Simulation summary

When K$_{2}$ZnTe$_{2}$ in Ibam, orthorhombic is calculated with Boltzmann equation in r2SCAN+rVV10, the r2SCAN BTE lattice thermal conductivity at 300 K, averaged over x, y and z is 1.11 W m⁻¹ K⁻¹, the minimum over directions of the lattice thermal conductivity κ$_{l}$ at 300 K from r2SCAN Boltzmann transport is 0.76 W m⁻¹ K⁻¹, the wave-like tunneling fraction of the lattice thermal conductivity at 300 K from r2SCAN with van der Waals corrections is 8 %, the mean relative phonon linewidth at 300 K (dispersion-corrected r2SCAN) is 3.2 % and the κ$_{L}$,max/κ$_{L}$,min at 300 K (r2SCAN, BTE) is 2.14. When cristobalite-type GeO$_{2}$ in P4$_{1}$2$_{1}$2, tetragonal (temperature: 300) is calculated with Boltzmann equation in r2SCAN, the r2SCAN BTE lattice thermal conductivity at 300 K, averaged over x, y and z is 6.76 W m⁻¹ K⁻¹. When GeO2 (P42/mnm) is measured, the thermal conductivity is 52.9 W/(m K) (film, 1100 nm, along c, 300 K, time-domain thermoreflectance). We ran Boltzmann equation in r2SCAN on Li$_{2}$Th$_{3}$As$_{2}$O$_{4}$ in I4/mmm, tetragonal (temperature: 300) and found that its r2SCAN BTE lattice thermal conductivity at 300 K, averaged over x, y and z is 8.08 W m⁻¹ K⁻¹, its lattice thermal conductivity along the least conductive direction at 300 K (r2SCAN) is 3.32 W m⁻¹ K⁻¹, its ratio of the largest to the smallest principal lattice thermal conductivity at 300 K calculated with r2SCAN is 3.1, its average frequency-normalised phonon broadening at 300 K at the r2SCAN level is 1.5 % and its wave-like tunneling fraction of the lattice thermal conductivity at 300 K from the Boltzmann transport equation with r2SCAN is 3 %. When NaScGeO$_{4}$ in Pnma, orthorhombic (temperature: 300) is calculated with Boltzmann equation in r2SCAN, the r2SCAN BTE lattice thermal conductivity at 300 K, averaged over x, y and z is 4.16 W m⁻¹ K⁻¹, the lattice thermal conductivity along the least conductive direction at 300 K (r2SCAN) is 1.25 W m⁻¹ K⁻¹, the ratio of the largest to the smallest principal lattice thermal conductivity at 300 K calculated with r2SCAN is 4.8, the average frequency-normalised phonon broadening at 300 K at the r2SCAN level is 2.1 % and the wave-like tunneling fraction of the lattice thermal conductivity at 300 K from the Boltzmann transport equation with r2SCAN is 7 %. When Li$_{3}$PdO$_{2}$F in Pmmm, orthorhombic (temperature: 300) is calculated with Boltzmann equation in r2SCAN, the r2SCAN BTE lattice thermal conductivity at 300 K, averaged over x, y and z is 6.44 W m⁻¹ K⁻¹, the lattice thermal conductivity along the least conductive direction at 300 K (r2SCAN) is 4.58 W m⁻¹ K⁻¹, the ratio of the largest to the smallest principal lattice thermal conductivity at 300 K calculated with r2SCAN is 2.0, the average frequency-normalised phonon broadening at 300 K at the r2SCAN level is 5.6 % and the wave-like tunneling fraction of the lattice thermal conductivity at 300 K from the Boltzmann transport equation with r2SCAN is 7 %. When ThTi$_{2}$O$_{6}$ in C2/m, monoclinic (temperature: 300) is calculated with Boltzmann equation in r2SCAN, the r2SCAN BTE lattice thermal conductivity at 300 K, averaged over x, y and z is 3.95 W m⁻¹ K⁻¹, the lattice thermal conductivity along the least conductive direction at 300 K (r2SCAN) is 3.07 W m⁻¹ K⁻¹, the ratio of the largest to the smallest principal lattice thermal conductivity at 300 K calculated with r2SCAN is 1.7, the average frequency-normalised phonon broadening at 300 K at the r2SCAN level is 5.8 % and the wave-like tunneling fraction of the lattice thermal conductivity at 300 K from the Boltzmann transport equation with r2SCAN is 14 %. When BiCuSe$_{2}$ in Pnma, orthorhombic is calculated with Boltzmann equation in r2SCAN+rVV10, the r2SCAN BTE lattice thermal conductivity at 300 K, averaged over x, y and z is 1.49 W m⁻¹ K⁻¹, the minimum over directions of the lattice thermal conductivity κ$_{l}$ at 300 K from r2SCAN Boltzmann transport is 0.78 W m⁻¹ K⁻¹ and the κ$_{L}$,max/κ$_{L}$,min at 300 K (r2SCAN, BTE) is 2.83. We ran Boltzmann equation in r2SCAN on KAuO$_{2}$ in Pmmm, orthorhombic (temperature: 300) and found that its r2SCAN BTE lattice thermal conductivity at 300 K, averaged over x, y and z is 11.60 W m⁻¹ K⁻¹. We ran Boltzmann equation in r2SCAN on marcasite-type OsTe$_{2}$ and found that its r2SCAN BTE lattice thermal conductivity at 300 K, averaged over x, y and z is 30.00 W m⁻¹ K⁻¹ and its r2SCAN lattice thermal conductivity at 300 K for a grain size of 50 nm is 10.9 W m⁻¹ K⁻¹. When LiReN$_{2}$ in R3m, rhombohedral (temperature: 300) is calculated with Boltzmann equation in r2SCAN, the r2SCAN BTE lattice thermal conductivity at 300 K, averaged over x, y and z is 61.91 W m⁻¹ K⁻¹. We ran Boltzmann equation in r2SCAN+rVV10 on InGeTe$_{3}$ in R$\bar{3}$, rhombohedral (temperature: 300) and found that its r2SCAN BTE lattice thermal conductivity at 300 K, averaged over x, y and z is 1.77 W m⁻¹ K⁻¹, its minimum over directions of the lattice thermal conductivity κ$_{l}$ at 300 K from r2SCAN Boltzmann transport is 0.71 W m⁻¹ K⁻¹, its κ$_{lat}$ anisotropy (most conductive over least conductive direction) at T = 300 K in r2SCAN with a dispersion correction is 3.3, its mean relative phonon linewidth at 300 K (dispersion-corrected r2SCAN) is 2.7 % and its wave-like tunneling fraction of the lattice thermal conductivity at 300 K from the Boltzmann transport equation with r2SCAN is 6 %. As measured, InGeTe3 (R-3) has a thermal conductivity of 0.78 W/(m K) (polycrystal, 295 K, laser flash with Dulong-Petit heat capacity). When YAlO3 in Pnma (temperature: 300, grain: 20) is calculated with Boltzmann equation in r2SCAN, the r2SCAN BTE lattice thermal conductivity at 300 K, averaged over x, y and z is 11.37 W m⁻¹ K⁻¹, the minimum over directions of the lattice thermal conductivity κ$_{l}$ at 300 K from r2SCAN Boltzmann transport is 9.97 W m⁻¹ K⁻¹, the κ$_{L}$,max/κ$_{L}$,min at 300 K (r2SCAN, BTE) is 1.24, the average phonon linewidth-to-frequency ratio at 300 K from the Boltzmann transport equation with r2SCAN is 1.5 %, the wave-like tunneling fraction of the lattice thermal conductivity at 300 K from the Boltzmann transport equation with r2SCAN is 5 % and the r2SCAN lattice thermal conductivity at 300 K for a grain size of 20 nm is 4.1 W m⁻¹ K⁻¹. Experimentally, it has a thermal conductivity of 11 W/(m K) (orthorhombic). When RbZn$_{4}$As$_{3}$ in P4/mmm, tetragonal is calculated with Boltzmann equation in r2SCAN, the r2SCAN BTE lattice thermal conductivity at 300 K, averaged over x, y and z is 1.52 W m⁻¹ K⁻¹, the κ$_{L}$,max/κ$_{L}$,min at 300 K (r2SCAN, BTE) is 3.59 and the minimum over directions of the lattice thermal conductivity κ$_{l}$ at 300 K from r2SCAN Boltzmann transport is 0.56 W m⁻¹ K⁻¹. Measurements on RbZn4As3 (P4/mmm) find a thermal conductivity of 1.61 W/(m K) (polycrystal, doped, 97% dense, 312 K, less the electrons' part, laser flash). We ran Boltzmann equation in r2SCAN on K2UO4 in Pbam (temperature: 300) and found that its r2SCAN BTE lattice thermal conductivity at 300 K, averaged over x, y and z is 4.59 W m⁻¹ K⁻¹. We ran Boltzmann equation in r2SCAN on marcasite-type OsSb$_{2}$ (temperature: 300, grain: 50) and found that its r2SCAN BTE lattice thermal conductivity at 300 K, averaged over x, y and z is 25.48 W m⁻¹ K⁻¹ and its r2SCAN lattice thermal conductivity at 300 K for a grain size of 50 nm is 10.5 W m⁻¹ K⁻¹. When SrScO(BO$_{3}$) in Pnma, orthorhombic (temperature: 300) is calculated with Boltzmann equation in r2SCAN, the r2SCAN BTE lattice thermal conductivity at 300 K, averaged over x, y and z is 5.25 W m⁻¹ K⁻¹, the lattice thermal conductivity along the least conductive direction at 300 K (r2SCAN) is 3.84 W m⁻¹ K⁻¹, the ratio of the largest to the smallest principal lattice thermal conductivity at 300 K calculated with r2SCAN is 2.1, the average frequency-normalised phonon broadening at 300 K at the r2SCAN level is 1.9 % and the wave-like tunneling fraction of the lattice thermal conductivity at 300 K from the Boltzmann transport equation with r2SCAN is 7 %. We ran Boltzmann equation in r2SCAN+rVV10 on CsI3 in Pnma (temperature: 300) and found that its r2SCAN BTE lattice thermal conductivity at 300 K, averaged over x, y and z is 0.23 W m⁻¹ K⁻¹. When Pb$_{2}$YSbO$_{6}$ in C2/c, monoclinic (temperature: 300) is calculated with Boltzmann equation in r2SCAN, the r2SCAN BTE lattice thermal conductivity at 300 K, averaged over x, y and z is 1.41 W m⁻¹ K⁻¹. When TiGeO4 in Cmmm (temperature: 300, grain: 20) is calculated with Boltzmann equation in r2SCAN, the r2SCAN BTE lattice thermal conductivity at 300 K, averaged over x, y and z is 19.43 W m⁻¹ K⁻¹, the minimum over directions of the lattice thermal conductivity κ$_{l}$ at 300 K from r2SCAN Boltzmann transport is 12.87 W m⁻¹ K⁻¹, the κ$_{L}$,max/κ$_{L}$,min at 300 K (r2SCAN, BTE) is 2.28, the average phonon linewidth-to-frequency ratio at 300 K from the Boltzmann transport equation with r2SCAN is 2.3 %, the wave-like tunneling fraction of the lattice thermal conductivity at 300 K from the Boltzmann transport equation with r2SCAN is 2 % and the r2SCAN lattice thermal conductivity at 300 K for a grain size of 20 nm is 8.6 W m⁻¹ K⁻¹. When layered LiRhO$_{2}$ is calculated with Boltzmann equation in r2SCAN, the r2SCAN BTE lattice thermal conductivity at 300 K, averaged over x, y and z is 6.35 W m⁻¹ K⁻¹ and the r2SCAN lattice thermal conductivity at 300 K for a grain size of 20 nm is 4.2 W m⁻¹ K⁻¹. When CaBe2As2 in P-3m1 (temperature: 300, grain: 50) is calculated with Boltzmann equation in r2SCAN+rVV10, the r2SCAN BTE lattice thermal conductivity at 300 K, averaged over x, y and z is 28.60 W m⁻¹ K⁻¹, the minimum over directions of the lattice thermal conductivity κ$_{l}$ at 300 K from r2SCAN Boltzmann transport is 17.39 W m⁻¹ K⁻¹, the κ$_{L}$,max/κ$_{L}$,min at 300 K (r2SCAN, BTE) is 1.97, the average phonon linewidth-to-frequency ratio at 300 K from the Boltzmann transport equation with r2SCAN is 0.6 %, the wave-like tunneling fraction of the lattice thermal conductivity at 300 K from the Boltzmann transport equation with r2SCAN is 0.0 % and the κ$_{L}$ (r2SCAN+vdW, 300 K, grain size 50 nm) is 13.20 W m⁻¹ K⁻¹. When Li9Sr2Cu2N5 in Cmmm (temperature: 300) is calculated with Boltzmann equation in r2SCAN, the r2SCAN BTE lattice thermal conductivity at 300 K, averaged over x, y and z is 6.55 W m⁻¹ K⁻¹, the average frequency-normalised phonon broadening at 300 K at the r2SCAN level is 2.8 % and the wave-like tunneling fraction of the lattice thermal conductivity at 300 K from the Boltzmann transport equation with r2SCAN is 7 %. When RbZn2ScS4 in P-3m1 (temperature: 300) is calculated with Boltzmann equation in r2SCAN, the r2SCAN BTE lattice thermal conductivity at 300 K, averaged over x, y and z is 5.95 W m⁻¹ K⁻¹. We ran Boltzmann equation in r2SCAN+rVV10 on Y$_{2}$O$_{2}$IBr in P4mm, tetragonal (temperature: 300) and found that its r2SCAN BTE lattice thermal conductivity at 300 K, averaged over x, y and z is 5.18 W m⁻¹ K⁻¹, its minimum over directions of the lattice thermal conductivity κ$_{l}$ at 300 K from r2SCAN Boltzmann transport is 0.68 W m⁻¹ K⁻¹, its κ$_{lat}$ anisotropy (most conductive over least conductive direction) at T = 300 K in r2SCAN with a dispersion correction is 11.0, its mean relative phonon linewidth at 300 K (dispersion-corrected r2SCAN) is 1.8 % and its wave-like tunneling fraction of the lattice thermal conductivity at 300 K from the Boltzmann transport equation with r2SCAN is 2 %.